At the DFT (PBEsol) level, tetragonal NaLaHf₂O₆ (I-42m, tetragonal) shows a volume of 13.1 A^3/atom. At the HSE03 level, monoclinic Na₂VAlO₄ (C2/m, monoclinic) (AFM, alternating (110) planes) shows a maximum site-projected spin moment of 1.544 Bohr magnetons. According to DFT (PBEsol), tetragonal Sr₂RuPbO₆ (I4/m, tetragonal) (cell parameters taken from Sr₂RuSnO₆) has an average distance from each atom to its closest neighbor of 2.067 Å and a ⟨dNN⟩ (Pb site, 6-fold coordination) of 2.147 Å. At the LAK level, monoclinic HfTi₂Ni₂Si₃ (Pm, monoclinic) shows a density of states within about 0.2 eV of the Fermi energy of 0.789 states/eV per atom. According to DFT (PBEsol), tetragonal RePt₂Ni (P4/mmm, tetragonal) (cell parameters taken from FePt₂Ni) has an ab-plane ρ × λ of 4.886 10⁻¹⁶ Ω m² and a c-axis resistivity scaling figure of merit (ρ0λ) of 4.852 10⁻¹⁶ Ω m². According to PET-OMAD-S (machine-learned potential), tetragonal GaAl₂NP₂ (I-4m2, tetragonal) has a bulk modulus of 108 GPa. At the rev-vdW-DF2 level, trigonal ordered W₀.₅Mo₀.₅Se₂ (P-3m1, trigonal) (ε_biax = +1.5% in the (0001) plane) shows a theoretical smallest direct gap of 1.128 eV. In experiments on unstrained W0.5Mo0.5Se2 (alloy, P63/mmc), the smallest direct gap is 1.56 eV (optical absorption at room temperature). At the DFT (PBEsol) level, low kalsilite (KAlSiO₄) (biaxially strained by -3% in the (11-20) plane, cell otherwise fixed) shows a total energy per atom referenced to zero strain of 15.85 meV per atom and an average in-plane stress (tensile positive) of -5.824 GPa. At the DFT-LDA level, monoclinic Mn₂SnMoO₇ (Cm, monoclinic) (ε_biax = +1% in the (001) plane) shows a net magnetization of 0.91 μ_B/atom. At the DFT-LDA level, a 2D sheet of HfSe₂ (in-plane uniaxial ε = +2.4%, ⊥ shortest lattice translation, other dimensions kept constant) shows a lowest q = 0 optical phonon frequency ν_opt (minus sign if imaginary) of 95.06 cm^-1. According to MACE-MPA-0 (machine-learned potential), hexagonal AlN (P6₃/mmc, hexagonal) (input structure in space group P63/mmc) has an E − EWZ of 685.3 meV per atom. According to revPBE, tetragonal CeAg₂P₂ (P4/nmm, tetragonal) has a theoretical E_gap of 0.00 eV. At the PET-OMat-S (machine-learned potential) level, PbSnSe2 (R-3m) (on the lattice of PbSnS2) shows an elastic stiffness c44 of 58.10 GPa. At the DFT (PBE) level, orthorhombic ordered HfSn₀.₅Si₀.₂₅Ge₀.₂₅O₄ (Pmmm, orthorhombic) (uniaxial strain ∥ [010]: +0.5%) shows a volume of 11.8 A^3/atom. At the DFT (PBE) level, tetragonal ordered TlInI₀.₅Cl₀.₅Br (P4mm, tetragonal) (uniaxial strain ∥ [110]: -1.2%) shows a total energy per atom referenced to zero strain of 0.357 meV per atom and a uniaxial normal stress (compression negative) of -0.266 GPa. At the WC level, hexagonal Fe₃Sn (P6₃/mmc, hexagonal) shows a density of states within about 0.2 eV of the Fermi energy of 0.638 states/eV per atom, a degree of spin polarisation around EF of -10.21 % and a maximum site-projected spin moment of 2.223 Bohr magnetons. Measurements on Fe3Sn (P63/mmc) find an ordered moment of 2.27 μB (D0_19, for Fe, 77 K). At the DFT (PBEsol) level, cubic MgAg₂In (Fm-3m, cubic) (uniaxial strain ∥ [111]: -4.5%) (remark: doubtful: the k-mesh, or the interpolation on it, may be too coarse) shows a density of states within about 0.2 eV of the Fermi energy of 0.205 states/eV per atom and a mean Fermi velocity ⟨vF⟩ of 13.73 10⁵ m/s. At the HSE06@PBE level, rhombohedral NaAgCl₂ (R-3m, rhombohedral) shows a theoretical E_gap of 3.98 eV. According to r2SCAN+rVV10, rhombohedral ordered Ga₀.₇₅Al₀.₂₅P (R3m, rhombohedral) (under an applied pressure of 6 GPa) has a conduction-band effective mass of 0.38 m₀. According to DFT-LDA, trigonal CaMn₂SbBi (P3m1, trigonal) (uniaxial strain ∥ [11-20]: +1.6%) has a maximum site-projected spin moment of 3.296 Bohr magnetons. According to PET-OMat-S (machine-learned potential), rhombohedral IrCo₃GeSi₃ (R3, rhombohedral) (under an applied pressure of 5 GPa) has a volume of 11.7 A^3/atom. According to r2SCAN meta-GGA, rhombohedral ScSbSe₃ (R3m, rhombohedral) (remark: doubtful) has a conduction-band effective mass of 0.18 m₀. At the r2SCAN meta-GGA level, orthorhombic ordered Mo₀.₂₅W₀.₇₅Te₂ (Imm2, orthorhombic) (uniaxial strain ∥ [001]: -1.5%) shows a harmonic average of the effective mass of holes over crystal directions of 0.536 m₀. At the PBE+D3(BJ) level, rhombohedral WO₂ (R3m, rhombohedral) shows a bulk modulus of 110 GPa.